How well do first-principles methods describe Cs3Re3S4I4 (Fm-3m)?

Volume: calculated: r2SCAN+rVV10 35.18 Å³/atom | expt.: 35.50 Å³/atom (diffraction)